compound, space group, case, expt., theory, average volume per atom [Å³ per atom]
anatase-type SnO2, -, -, SnO2 (P42/mnm): volume = 11.91 Å³/atom (diffraction), DFT (PBEsol), 13.8
PrNi2Si2, I4/mmm, -, volume = 15.72 Å³/atom (diffraction), DFT (PBE), 15.7
Co3Fe, R-3m, -, -, DFT (PBEsol), 10.6
alpha-Si3N4, -, biaxially strained by -0.8% in the (10-10) plane, unstrained Si3N4 (P31c): volume = 10.49 Å³/atom (diffraction), GFN1-xTB (tight binding), 11.3